First-principles data

PBEsol run on TiSiO4 (Pmn21), (100) surface, 7.0 Å film finished: electron affinity = 4.33 eV
PBE run on ScGa2AlN4 (P-42m) finished: computed widest gap near the Fermi level = 2.578 eV, computed gap between filled and empty levels = 2.578 eV
LDA run on Ga6BiPO14 (R3m) finished: hole mass (harmonic mean over directions) = 3.909 m_e
PBEsol run on alpha-Sn (Fd-3m), B substituting for Sn, 1 in 32 finished: density of states within about 0.4 eV of the Fermi level = 0.117 states/eV per atom
r2SCAN run on GeSn3O8 (Immm), P substituting for O (site 3 of 3), 1 in 16 finished: lattice constant a = 6.348 Å, lattice constant b = 6.885 Å, lattice constant c = 6.675 Å, mean distance from the doped site to its 3 nearest neighbours = 2.306 Å, change in volume per atom = 6.271 %
LDA (VWN) run on CsCl-type ScAl, scandium-site tantalum (Ta_Sc), 1/16 substitution finished: density of states within about 0.4 eV of the Fermi level = 0.574 states/eV per atom
r2SCAN run on CdIn6As4Sb3 (P1), close pair finished: computed gap between filled and empty levels = 0.000 eV
r2SCAN run on SrAgSF(100) surface (P4/nmm), 8.1 Å thick finished: surface energy = 0.82 J/m²
PBE run on ZrGe (Pnma) finished: formation energy = -0.82 eV per atom
r2SCAN run on SrMg2N2 (P-3m1) finished: computed band gap = 2.27 eV
PET-MAD-S 1.6+D3(BJ) (machine-learned potential) run on Li2TiF6 (P42/mnm), (001) surface, 13.4 Å film finished: surface energy = 0.48 J/m²
HSE06@PBE run on Pb2SSe (P3m1), (11-20) surface, 10.1 Å film finished: computed smallest direct gap = 1.977 eV [expt.: bulk PbS0.5Se0.5 (alloy, Fm-3m): band gap 0.33 eV (300 K)]
PBE run on ordered Ta0.5Nb0.5(010) surface (Cmmm), 13.9 Å thick (remark: doubtful: it includes the strain energy of another functional's geometry) finished: surface energy = 2.20 J/m²
PBEsol run on CoNiAl2(110) surface (P4/mmm), 4.0 Å thick finished: computed band gap = 0.00 eV
LDA run on Pb3SiGe2Cl18 (R32) finished: hole mass (harmonic mean over directions) = 2.985 m_e
vdW-DF run on MnZn3(0001) surface (P63/mmc), 4.3 Å thick (remark: doubtful) finished: density of states within about 0.2 eV of the Fermi level = 0.644 states/eV per atom, spin polarisation near the Fermi level = -52.09 %